First-principles data

PET-MAD-S 1.6 (machine-learned potential) gives Mg5HgSSe5 (space group R3) an elastic stiffness coefficient c$_{44}$ of 14.43 GPa, an isotropic Poisson ratio (VRH) of 0.344, a polycrystalline P-wave velocity of 4.229 km s⁻¹, an aggregate shear-wave velocity V$_S$ of 2.059 km s⁻¹ and an elastic Debye temperature θ$_D$ of 231.8 K.
N12 gives In3GaAs2Sb2 (space group Amm2) (+2% biaxial strain in the (010) plane, other dimensions held) a calculated energy band gap of 0.00 eV.
Experimentally, CO2 (Pa-3) at ambient pressure has a volume of 14.82 Å³/atom (150 K, diffraction). r2SCAN+D3(BJ) gives carbon dioxide-III (space group Cmce) (4 GPa) a volume of 11.3 Å³/atom.
SevenNet-0 (machine-learned potential) gives Ni$_5$Co$_4$ (space group I4/mmm) (remark: without LO-TO splitting) a maximum zone-center phonon frequency (no LO-TO splitting) of 289 cm-1.
PET-OMat-S (machine-learned potential) predicts that Zn$_3$HgCd$_3$S$_7$ (space group R3m) has a lowest zone-center optical phonon frequency (negative if imaginary) of 21.98 cm-1.
WC predicts that MgMnAu2 (space group Fm-3m) has a net magnetic moment μ of 1.00 μB/atom.
MACE-MPA-0 (machine-learned potential) gives Hf$_8$Si (space group I4/mmm) (remark: without LO-TO splitting) a maximum zone-center phonon frequency (no LO-TO splitting) of 206 cm-1.
rMS-RPBEl gives Ru$_3$WCu$_2$Ti$_2$ (space group P4mm) a volume of 13.9 Å³/atom.
LDA gives Sc$_2$Na$_2$As$_2$O (space group I4/mmm) (remark: doubtful: it includes the strain energy of another functional's geometry) a formation enthalpy of -1.69 eV per atom.
optB88-vdW gives RhCa$_2$ (space group I4/mmm) an electronic density of states near the Fermi level (within about 0.2 eV) of 0.542 states/eV per atom and a ΔE (vs. Fm$\bar{3}$m phase) of -45.84 meV atom⁻¹.
SevenNet-0 (machine-learned potential) gives In$_2$Ag$_3$ (space group P$\bar{3}$m1) a volume of 22.3 Å³/atom.
AM05 gives Si$_5$S$_6$ (space group C2/m) (under uniaxial strain of +1.6% in the [100] direction) an electronic density of states near the Fermi level (within about 0.4 eV) of 0.302 states/eV per atom.